Simulation summary

formula; space group; case; expt.; method; V/N [Å³ per atom]
FePt2Ni; C2/m; -; -; DFT (r2SCAN); 13.5
ordered Y2Sc0.5In0.5N3; Pm; -; -; DFT-PBEsol; 13.6
Y3AsS2; P-3m1; -; -; DFT (LDA); 21.0
Ti4GaN2S; P-6m2; -; -; r²SCAN+rVV10; 12.5
La2SeSHF; P3m1; 1 + 1 superlattice; -; SCAN; 19.6
Ca2N2F; C2/c; +1% biaxial strain in the (001) plane; -; DFT (r2SCAN); 15.0
TiO2; P21/c; -; TiO2 (P42/mnm): volume 10.41 Å³/atom (diffraction); PET-OMat-S+D3(BJ) (machine-learned potential); 24.6
Ba2SrLa4O9; R3; -; -; DFT-PBEsol; 18.8